formula; space group; case; functional; remark; result; measured
MoNi2; P6/mmm; -; LAK; -; volume 12.6 Å^3/atom; -
tetragonal CaCuTeF; #129; under biaxial strain of -0.75% in the (001) plane; r2SCANh; -; theoretical electronic band gap 2.78 eV; -
tetragonal ordered TiIn0.5Ga0.5; #123; -; r2SCAN-L; -; "D(E) averaged from about 0.2 eV below to about 0.2 eV above EF 0.738 states/eV per atom; mean Fermi velocity ⟨vF⟩ 3.266 10⁵ m/s"; -
orthorhombic ordered Sc0.5In0.5N; #51; -; PBEsol; -; "directionally averaged hole effective mass (harmonic mean) 0.734 m0; shear modulus (VRH average) 58.90 GPa; Young's modulus E in the Hill approximation 157.1 GPa; Poisson's ratio (Voigt–Reuss–Hill average) 0.334; polycrystalline longitudinal sound velocity 6.477 km s⁻¹"; -
monoclinic GeFBr; #12; -; r2SCAN+rVV10; -; "crystallographic density Dx 3.942 g/cm3; average nearest-neighbor distance ⟨dNN⟩ 2.116 angstrom; a-axis length 10.61 angstrom; lattice parameter b 3.818 angstrom; lattice constant c 7.372 angstrom; conventional unit-cell parameter β 104.6 deg"; -
orthorhombic LaZn3; #59; -; SOGGA; -; volume 19.8 Å^3/atom; -
tetragonal OF2; #141; -; HSE06+D3; doubtful: two programs disagree under rVV10; theoretical electronic band gap 6.06 eV; -
HgZn4Te5; R3m; at 2 GPa; r2SCAN; -; volume 28.7 Å^3/atom; -
In3GaSb4; Pm; -; PET-MAD-S 1.6+D3(BJ) (machine-learned potential); -; ΘD (elastic) 204.6 K; -
Cs2AgCl7; I4/mmm; +0.8% uniaxial strain along [001]; PBEsol; without LO-TO splitting; highest Γ-point phonon frequency 353 cm^-1; -
monoclinic AuGeTaO5; #15; lattice fixed to that of AgGeTaO5; r2SCAN+D3(BJ)-ATM; -; "average high-frequency dielectric constant 4.857; mean long-wavelength refractive index 2.204"; -
tetragonal PdAuSn4; #123; -; r2SCAN+SOC; -; D(E) averaged from about 0.2 eV below to about 0.2 eV above EF 0.407 states/eV per atom; -
tetragonal Co2B; #140; under biaxial strain of -0.8% in the (001) plane; AM05+SOC; -; "D(E) averaged from about 0.2 eV below to about 0.2 eV above EF 1.028 states/eV per atom; maximum spin magnetic moment on a single atom 0.978 Bohr magnetons; magnitude of the largest atomic orbital magnetic moment 0.035 Bohr magnetons"; unstrained Co2B (tetragonal I4/mcm): ordered moment = 0.76 μB (for Co, magnetization)
Ti3SSe3Te2; P3m1; -; BEEF-vdW; -; volume 24.9 Å^3/atom; -
tetragonal ordered HgS0.8Se0.2; #82; -; PET-OMAD-S (machine-learned potential); -; "shear modulus (VRH average) 14.15 GPa; Young's modulus E in the Hill approximation 39.13 GPa; elastic constant C11 70.73 GPa; elastic constant C12 45.12 GPa; elastic constant C13 50.93 GPa; elastic constant C33 65.42 GPa"; -
cubic AgCr4NiSe8; #216; -; PBEsol+DMFT; -; "largest persistent d-electron local moment in the paramagnet 3.044 Bohr magnetons; maximum equal-time d-shell moment 3.301 Bohr magnetons"; -